crystal & symmetry & system & measured & method & remark & result \\
\hline
Na$_{3}$LuF$_{6}$ & R3, rhombohedral & - & - & r2SCAN+SOC & - & calculated minimum vertical band gap 5.767 eV \\
MoPt2 & Immm & -2% uniaxial strain along [010] & unstrained MoPt2 (Immm): volume 15.06 Å³/atom (diffraction) & PET-OMAD-S (machine-learned potential) & - & volume per atom 14.8 A^3/atom \\
In4Se3S & Pm & - & - & SevenNet-0+D3(BJ) (machine-learned potential) & - & heat of formation -0.52 eV per atom \\
rock-salt NaBr & Fm-3m & at 1.5 GPa & NaBr (Fm-3m): highest zone-centre phonon 135 cm⁻¹ (film, far-infrared transmission) & DFT (PBEsol) & without LO-TO splitting & highest phonon wavenumber at q = 0 (without LO–TO splitting) 158 cm⁻¹ \\
ordered PbSnS$_{1.5}$Se$_{0.5}$ & Pm, monoclinic & - & - & DFT (PBEsol) & - & B$_{0}$ 55 GPa \\
HfTaNi6 & P-6m2 & - & - & DFT-LDA & - & density of states within about 0.2 eV of the Fermi energy 0.471 states/eV per atom \\
ordered Hf$_{0.5}$Zr$_{0.5}$N & P4/mmm, tetragonal & - & - & r2SCAN meta-GGA & - & calculated band gap E$_{g}$ 0.00 eV \\
LuCoZn & Imma & - & - & DFT (PBEsol) & - & density ρ 10.84 g/cm^3; average nearest-neighbor distance 2.616 angstrom; cell parameter a 5.093 angstrom; length of lattice vector b 5.226 angstrom; lattice constant c 6.887 angstrom; avg. NN distance at the Lu site (16 neighbors) 3.003 angstrom \\